[PET-OMAD-S+D3(BJ) (machine-learned potential)] PbSi2C3 (P3m1): volume = 12 Å³/atom
[PET-MAD-S 1.6+D3(BJ) (machine-learned potential)] HfSi3O8 (Cmmm): volume = 9 Å³/atom
[GGA-PBE] AlScO3 (Pnma): volume = 11 Å³/atom; vs observed: volume = 9.30 Å³/atom (283 K, diffraction)
[GGA-PBEsol] Hg3Zn3SeTe5 (P3m1): volume = 30 Å³/atom
[GGA-PBEsol] ordered CdS0.5Se0.25Te0.25 (R3m), ε_biax = +2% in the (0001) plane: volume = 28 Å³/atom
[PET-OMat-S (machine-learned potential)] ordered Sc0.4In0.4Al0.2N (I4mm): volume = 12 Å³/atom
[MACE-MPA-0 (machine-learned potential)] Au3In3N2Sb2 (P4mm): volume = 21 Å³/atom
[PET-OMat-S (machine-learned potential)] MgAl2CGe (P3m1): volume = 16 Å³/atom
[GGA-PBE] ordered PbHf0.5Ti0.5O3 (Pmm2): volume = 14 Å³/atom
[MACE-MPA-0 (machine-learned potential)] NaLaTi2Se6 (P4/mmm): volume = 25 Å³/atom
[WC] ordered CsSn0.5Ge0.5Br3 (P4/m): volume = 36 Å³/atom
[r²SCAN] Li2AuGe (F-43m), under 3 GPa pressure: volume = 14 Å³/atom; vs observed: Li2AuGe (F-43m) at ambient pressure: volume = 14.68 Å³/atom (diffraction)